ordered CdS0.5Se0.5 in No. 156 (+3% biaxial (11-20) strain at constant perpendicular cell length) was studied in DFT-PBE, where its minimum optical phonon frequency ω_min at the Γ point (imaginary modes negative) equals 39.23 1/cm.
HfMoN2 in No. 187 ((10-10) biaxial strain, ε = +1.6%) was studied in DFT-PBE, where its computed bandgap energy equals 0.00 eV.
Y2HfGeO7 in No. 8 was studied in DFT-PBEsol, where its εs equals 10.1.
Within GFN1-xTB (tight binding), carborundum in No. 166 (remark: without LO-TO splitting) is found to have a top zone-centre optical mode of 835 1/cm. As measured, SiC (3C (zinc blende), F-43m) has a highest zone-centre phonon of 797.5 cm⁻¹ (292 K, FTIR reflectance).
Within DFT-r2SCAN, Ti3MoN2 in No. 44 ((100) biaxial strain, ε = -2%) is found to have a longest center-to-vertex distance in the Ti coordination polyhedron of 2.130 Å and a lattice strain perpendicular to the (100) planes of 2.086 %.
Within DFT-PBE, PtPdGeSi in P21/m (-0.5% biaxial strain in the (001) plane) is found to have a longest center-to-vertex distance in the Ge coordination polyhedron of 2.946 Å and a lattice strain perpendicular to the (001) planes of 0.585 %.
Zr3Nb2Cr3N8 in No. 6 (keeping the Ti3Nb2Cr3N8 lattice) was studied in DFT-PBEsol, where its computed bandgap energy equals 0.00 eV.
Within SevenNet-l3i5+D3(BJ) (machine-learned potential), Li2YBiS4 in No. 12 is found to have a mean atomic volume of 20.0 A^3/atom.
ordered Hf0.25Ti0.75O2 in No. 6 was studied in DFT-PBE, where its conduction-band effective mass equals 1.69 mₑ.
Within DFT (LDA), Ga2PBr in R3m is found to have a minimum optical phonon frequency ω_min at the Γ point (imaginary modes negative) of 41.38 1/cm.
LiAg2CuSe2 in No. 187 was studied in DFT-PBEsol, where its enthalpy of formation equals -0.26 eV/atom.
Within MACE-MPA-0 (machine-learned potential), Li4TeO5 in No. 2 ((010) biaxial strain, ε = -4.5%) is found to have a strain energy per atom of 25.27 meV per atom and an average in-plane stress (tensile positive) of -9.830 GPa.
ordered Hf0.5Ti0.5O2 in No. 30 ((001) biaxial strain, ε = -1.2%) was studied in MACE-MPA-0 (machine-learned potential), where its strain energy per atom equals 3.409 meV per atom and its average in-plane stress (tensile positive) equals -3.934 GPa.
Te3Cl2 in P21/c was studied in PBE+D3(BJ) (remark: doubtful), where its hole effective mass mh* harmonically averaged over directions equals 1.786 mₑ.
Within rev-vdW-DF2, B3N2As in No. 8 is found to have a minimum optical phonon frequency ω_min at the Γ point (imaginary modes negative) of 237.5 1/cm.
Within PET-OMAD-S (machine-learned potential), BaPt2S3 in No. 92 ((001) biaxial strain, ε = -1.6%) is found to have a mean atomic volume of 22.9 A^3/atom. Experimentally, unstrained BaPt2S3 (P41212) has a volume of 23.55 Å³/atom (diffraction).